Simulation summary

F6FeW (#225) was studied in GGA-PBEsol, where its Hill shear modulus equals 24.51 GPa, its VRH Young's modulus equals 67.41 GPa, its elastic stiffness constant C11 equals 168.1 GPa, its elastic stiffness constant C12 equals 50.71 GPa, its elastic stiffness constant C44 equals 12.39 GPa and its largest atomic spin magnetic moment equals 3.507 μ_B.
Within HSE, CaNiC (P42/mmc) is found to have an E_f of 0.08 eV/atom.
Within GGA-PBEsol, CoAg2SnSe4 (I-4) (remark: not the ground state) is found to have a calculated density of 5.946 g/cm^3, an average distance from each atom to its closest neighbor of 2.426 Å, a unit-cell parameter a of 5.891 Å, a c lattice constant of 11.41 Å and an avg. NN distance at the Co site (4 neighbors) of 2.322 Å.
Within r²SCAN, Hg4SeTe3 (#160) (remark: without LO-TO splitting) is found to have a highest Γ-point phonon frequency of 158 cm⁻¹.
Within LDA, Sb2Se2Te (#166) (-2% strain applied along the [11-20] axis) (remark: without LO-TO splitting) is found to have a highest Γ-point phonon frequency of 194 cm⁻¹.
Cl4CsGeRb (#107) (-1% strain applied along the [110] axis) was studied in GGA-PBEsol, where its volume per atom equals 31.7 Å^3/atom.
rhombohedral antimony (#166) (ε_biax = +0.5% in the (11-20) plane) was studied in r²SCAN (remark: doubtful: the k-mesh, or the interpolation on it, may be too coarse), where its electronic density of states near the Fermi level (within about 0.2 eV) equals 0.052 states/eV per atom.
GeO4V (#82) (-2% strain applied along the [001] axis) was studied in HSE, where its net spin moment equals 0.17 μB/atom.
Within r2SCAN+rVV10+SOC, As4BaPb4Sr (#10) is found to have a volume per atom of 30.7 Å^3/atom.
Within optB88-vdW, BaSr2NiO4 (C2/c) (at 2.5 GPa) is found to have a largest atomic spin magnetic moment of 1.250 μ_B.
C6Si5W (#156) was studied in PBEsol+SOC, where its calculated electronic band gap equals 0.00 eV.
Within GGA-PBEsol, CdS2Zn (#122) is found to have a static k value of 9.6.
Within WC, CdCl2H2O2Pb (#156) is found to have an E_f of -1.26 eV/atom.
CNbTi (#129) was studied in HSE, where its electronic density of states near the Fermi level (within about 0.2 eV) equals 0.436 states/eV per atom.
Within GGA-PBEsol, W2MoAl (P42/mmc) is found to have a K_0 of 259 GPa.
Within TASK, CdCuS3Sc (#8) (remark: doubtful) is found to have a CBM effective mass of 1.21 m₀.
AlTi2W (#225) was studied in r²SCAN, where its unit-cell parameter a equals 6.337 Å, its calculated density equals 8.001 g/cm^3 and its average distance from each atom to its closest neighbor equals 2.744 Å.
H8PdPtSr2 (#12) was studied in HSE12+SOC, where its volume per atom equals 12.4 Å^3/atom.
BiSb3Si2O10 (P1) was studied in evGW0@r2SCAN, where its calculated electronic band gap equals 4.13 eV.
MoSiW2 (#131) was studied in LDA+SOC, where its electronic density of states near the Fermi level (within about 0.2 eV) equals 0.459 states/eV per atom.
Within SOGGA11, Co3Ir (#187) is found to have a volume per atom of 12.4 Å^3/atom.
Within SevenNet-l3i5 (machine-learned potential), Cs2H4Pd (#139) is found to have a volume per atom of 26.5 Å^3/atom.
Within r²SCAN, Ag3Br3INa (#8) is found to have an average high-frequency dielectric constant of 3.577 and a mean long-wavelength refractive index of 1.891.
Within BEEF-vdW, beta-arsenic telluride (ε_biax = +0.8% in the (0001) plane) (remark: without LO-TO splitting) is found to have a highest Γ-point phonon frequency of 189 cm⁻¹. Experimentally, unstrained As2Te3 (R-3m) has a highest zone-centre phonon of 198.3 cm⁻¹ (powder, 295 K, Raman scattering).
Within HSE, calcium peroxide (#205) is found to have an E_f of -1.95 eV/atom. Measurements on CaO2 (I4/mmm) find a formation enthalpy of -157.5 kcal/mol.
Within HSE, Al4FeTi3 (#123) (remark: without LO-TO splitting) is found to have a highest Γ-point phonon frequency of 407 cm⁻¹.
Ca2NiPdZn (#44) was studied in r2SCAN+rVV10, where its electronic density of states near the Fermi level (within about 0.2 eV) equals 0.448 states/eV per atom.
Within vdW-DF, CCuIrLa2 (#123) (remark: doubtful: it includes the strain energy of another functional's geometry) is found to have an E_f of -0.45 eV/atom.
In3GaSb4 (P-43m) was studied in PET-MAD-S 1.6 (machine-learned potential), where its volume per atom equals 33.4 Å^3/atom.
scheelite-type barium tungstate (#88) was studied in PBE0+SOC, where its calculated electronic band gap equals 7.16 eV.
C2CuNa (#123) (+0.5% strain applied along the [100] axis) was studied in DD-r2SCANH, where its calculated electronic band gap equals 2.59 eV.
Within LDA, AtBiS (#11) is found to have a CBM effective mass of 0.21 m₀.